Simulation summary

DD-r2SCANH with spin-orbit coupling run on monoclinic ordered CsBr0.5Cl2.5 (P2/m, no. 10) finished: excess of the smallest direct bandgap over the fundamental bandgap at the DD-r2SCANH level = 0.13 eV
G0W0 from r2SCAN run on monoclinic As3 Bi1 Cd2 Cl4 (Pm, no. 6), start: r²SCAN finished: minimum direct gap from r²SCAN-based G₀W₀ = 1.63 eV, difference between the direct and fundamental band gaps (G0W0 from r2SCAN) = 0.00 eV
QSGW run on orthorhombic Al1 Br1 O1 (Pmmn, no. 59) finished: calculated E_g = 7.78 eV
r2SCAN+rVV10 run on LaSiH (Cmcm) finished: current spin polarisation (positive for majority spin) = 0.0 %, r.m.s. velocity on the Fermi surface = 5.46 10⁵ m/s, minimum plasma frequency over all directions = 2.24 eV, resistivity × mean free path (ρλ) = 41.5 10⁻¹⁶ Ω m², resistivity times electron mean free path along the axis where the product is smallest = 33.0 10⁻¹⁶ Ω m², ρ_0λ along the worst transport axis = 51.9 10⁻¹⁶ Ω m²
hybrid DFT (HSE06) run on zinc-blende MnSe finished: average volume per atom = 25.8 Å3/atom; vs experiment: volume 24.64 Å³/atom (diffraction)
DFT (r2SCAN) run on cubic Mg2 Pm1 Tm1 (Fm-3m, no. 225) finished: average volume per atom = 27.6 Å3/atom
G0W0 from r2SCAN run on rhombohedral As3 Cd1 K1 O6 (R3, no. 146) finished: minimum direct gap from r²SCAN-based G₀W₀ = 5.28 eV, difference between the direct and fundamental band gaps (G0W0 from r2SCAN) = 0.09 eV
DFT (r2SCAN) run on orthorhombic B3 Rh4 Zn1 (Pmmm, no. 47) finished: density = 9.51 g/cm³, signed distance to the hull of all other phases (positive above) = 47 meV atom⁻¹, E_coh = 5.64 eV/atom, Fermi-level density of states = 0.27 per eV per atom
DFT (r2SCAN) run on orthorhombic B2 Nb1 O6 Rb1 (Pmn2_1, no. 31) finished: magnetic moment per atom = 0.00 μ_B/atom
r2SCAN+rVV10 run on Ba2TaN3 (C2/c) finished: average volume per atom = 19.9 Å3/atom
vdW-DF-cx run on rhombohedral S2 Sn1 Ta1 (R-3m, no. 166) finished: E_form = -0.88 eV/atom
DFT (r2SCAN) run on hexagonal Ga1 Mg2 (P-62m, no. 189) finished: magnetic moment per atom = 0.00 μ_B/atom
r2SCAN+rVV10 run on rhombohedral As1 Au3 Se3 (R3c, no. 161) finished: magnetic moment per atom = 0.00 μ_B/atom
PBEsol, at 300 K with vibrations run on rock-salt LaSb (Fm-3m) finished: PBEsol volume at 300 K including vibrational effects = 33.90 Å3/atom; vs experiment: volume 34.35 Å³/atom (diffraction)
DFT (r2SCAN) run on orthorhombic O6 Sn2 Zr1 (Cmmm, no. 65) finished: calculated E_g = 2.28 eV
DFT (r2SCAN) run on hexagonal K1 Se2 Ta1 (P6_3/mmc, no. 194) finished: average volume per atom = 22.6 Å3/atom